Computed values

In experiments on unstrained SiO2 (P3121), the band gap is 8.6 eV (XPS valence edge plus core-level electron energy loss onset). When orthorhombic tridymite (SiO2) (C2221) (+1.5% biaxial strain in the (001) plane, other dimensions held) is calculated with PBEsol, the computed band gap is 5.56 eV.